Computed values

DFT (PBEsol) gives VCr2Co6Al3 (space group Immm) a density of states within about 0.4 eV of the Fermi level of 0.780 states/eV per atom, a spin polarisation near the Fermi level of 78.76 %, a shear modulus (Hill average) of 104.6 GPa, a Young's modulus (Hill average) of 270.6 GPa, a highest zone-centre vibration of the computed cell of 385.6 cm⁻¹ and a largest spin moment on one atom of 1.730 μB.

r2SCAN meta-GGA gives HfMo4Se10 (space group P-3m1) a density of states within about 0.4 eV of the Fermi level of 0.540 states/eV per atom.

r²SCAN+D3(BJ) gives Ba6InGaO10 (space group I-42m) (+3% equibiaxial strain in (001), other strain components zero) a density of states within about 0.4 eV of the Fermi level of 1.134 states/eV per atom, an energy relative to the unstrained cell of 14.30 meV/atom and a mean in-plane stress, positive in tension of 4.040 GPa.

DFT-LDA predicts that Fe3Se4 (space group Fd-3m) (under an applied pressure of 5 GPa) (remark: doubtful) has a density of states within about 0.4 eV of the Fermi level of 1.119 states/eV per atom, a spin polarisation near the Fermi level of -25.43 % and a largest spin moment on one atom of 0.858 μB. Experiment gives Fe3Se4 (C2/m) an ordered moment of 2.89 μB (for Fe, on one of the two iron sites, at 4.2 K, by neutron diffraction).

DFT-LDA gives B1 ScSb a density of states within about 0.4 eV of the Fermi level of 0.218 states/eV per atom.

r2SCAN meta-GGA gives Zr5MoN6 (space group P-6m2) a density of states within about 0.4 eV of the Fermi level of 0.410 states/eV per atom.

vdW-DF3-opt2 predicts that SrCaRu2Si2 (space group P4mm) has a density of states within about 0.4 eV of the Fermi level of 0.455 states/eV per atom.

DFT (PBEsol) gives Nb2Ta (space group C2/m) a density of states within about 0.4 eV of the Fermi level of 1.362 states/eV per atom and a highest zone-centre vibration of the computed cell of 199.7 cm⁻¹.

r2SCAN meta-GGA gives HfCo2Ag (space group P4/mmm) a density of states within about 0.4 eV of the Fermi level of 0.452 states/eV per atom, a spin polarisation near the Fermi level of -63.46 %, a highest zone-centre vibration of the computed cell of 250.6 cm⁻¹ and a largest spin moment on one atom of 0.798 μB.

r2SCAN meta-GGA gives Co2NiCu3Sn6 (space group R-3) (under an applied pressure of 16 GPa) a density of states within about 0.4 eV of the Fermi level of 0.454 states/eV per atom.

DFT-LDA predicts that Hf4S3Se3Te2 (space group P3m1) has a density of states within about 0.4 eV of the Fermi level of 0.228 states/eV per atom.

DFT-LDA gives Ta2CSeTe (space group Cm) a density of states within about 0.4 eV of the Fermi level of 0.210 states/eV per atom.

r2SCAN meta-GGA predicts that Co2PtNiAlSi (space group I212121) (-1.5% biaxial strain in the (100) plane, other dimensions held) has a density of states within about 0.4 eV of the Fermi level of 0.800 states/eV per atom, an energy relative to the unstrained cell of 7.833 meV/atom and a mean in-plane stress, positive in tension of -6.559 GPa.

TASK predicts that BaCa3Pb8 (space group R32) has a density of states within about 0.4 eV of the Fermi level of 0.313 states/eV per atom.

AM05 predicts that CaGeIn4S8 (space group R3m) has a density of states within about 0.4 eV of the Fermi level of 0.137 states/eV per atom.

MS2 gives AlB2-type MnB2 (+0.75% axial strain in the [1-100] direction) a density of states within about 0.4 eV of the Fermi level of 0.179 states/eV per atom and a largest spin moment on one atom of 2.807 μB. Experimentally, unstrained MnB2 (P6/mmm) has an ordered moment of 2.6 μB (powder, for Mn, neutron diffraction).

r2SCAN meta-GGA predicts that ZrMo2N3 (space group P4/nmm) has a density of states within about 0.4 eV of the Fermi level of 0.517 states/eV per atom.

DFT (PBEsol) gives In2Ga2SbAs3 (space group P4mm) a density of states within about 0.4 eV of the Fermi level of 0.364 states/eV per atom and a highest zone-centre vibration of the computed cell of 217.3 cm⁻¹.

optB86b-vdW gives AlNiPt2 (space group P4/mmm) a density of states within about 0.4 eV of the Fermi level of 0.772 states/eV per atom, a spin polarisation near the Fermi level of -16.19 % and a largest spin moment on one atom of 0.396 μB.

r2SCAN meta-GGA predicts that ScV3O6 (space group R3) has a density of states within about 0.4 eV of the Fermi level of 0.391 states/eV per atom, a spin polarisation near the Fermi level of 99.96 %, a highest zone-centre vibration of the computed cell of 613.6 cm⁻¹, a largest spin moment on one atom of 1.669 μB and an energy of mixing from V2O3 and Sc2O3 in the R-3c structure of 21.28 meV/atom.

HSE06 hybrid DFT predicts that Sr4NiPtCu2P4 (space group Imm2) (+2% biaxial strain in the (001) plane, other dimensions held) (remark: doubtful) has a density of states within about 0.4 eV of the Fermi level of 0.198 states/eV per atom.

r2SCAN meta-GGA predicts that InS (space group Cmcm) has a density of states within about 0.4 eV of the Fermi level of 0.330 states/eV per atom.

r²SCAN+SOC gives Ga7P3Bi2Sb2 (space group R3m) (keeping the In7P3Bi2Sb2 lattice) a density of states within about 0.4 eV of the Fermi level of 0.129 states/eV per atom.

MS0 gives BaGa2Po4 (space group I422) a density of states within about 0.4 eV of the Fermi level of 0.089 states/eV per atom.

DFT-LDA gives MgMnSi (space group P4/nmm) a density of states within about 0.4 eV of the Fermi level of 0.539 states/eV per atom, a spin polarisation near the Fermi level of -18.11 % and a largest spin moment on one atom of 2.244 μB.

DFT (PBEsol) gives Y2AgF8 (space group C2/m) (keeping the La2AgF8 lattice) a density of states within about 0.4 eV of the Fermi level of 0.221 states/eV per atom.

HSE06 hybrid DFT predicts that V6Mo3ZnW2 (space group Immm) has a density of states within about 0.4 eV of the Fermi level of 0.612 states/eV per atom.

DFT (PBEsol) gives YPbGe (space group Pm) (remark: doubtful) a density of states within about 0.4 eV of the Fermi level of 0.482 states/eV per atom.

HSE06 hybrid DFT gives MoN (space group Pnma) a density of states within about 0.4 eV of the Fermi level of 0.279 states/eV per atom.

DFT (PBEsol) predicts that Nb11Ni (space group Immm) has a density of states within about 0.4 eV of the Fermi level of 1.078 states/eV per atom, a shear modulus (Hill average) of 37.09 GPa, a Young's modulus (Hill average) of 104.3 GPa, a Poisson's ratio (Hill average) of 0.406, a longitudinal speed of sound in a polycrystal of 5.144 km/s and a transverse speed of sound in a polycrystal of 2.048 km/s.

LDA (VWN) gives Mn3ZnC (space group Pm-3m) a density of states within about 0.4 eV of the Fermi level of 0.843 states/eV per atom, a spin polarisation near the Fermi level of -34.86 % and a largest spin moment on one atom of 2.313 μB. Experiment gives it an ordered moment of 1.3 μB (powder, for Mn, 295 K, neutron diffraction).

DFT (PBEsol) predicts that LaYRu2Ge2Si4 (space group Amm2) has a density of states within about 0.4 eV of the Fermi level of 0.365 states/eV per atom, a shear modulus (Hill average) of 56.50 GPa, a Young's modulus (Hill average) of 147.0 GPa, a highest zone-centre vibration of the computed cell of 441.2 cm⁻¹, an energy of mixing from LaRuGeSi2 and YRuGeSi2 in the I4mm structure of 2.284 meV/atom and a Poisson's ratio (Hill average) of 0.301.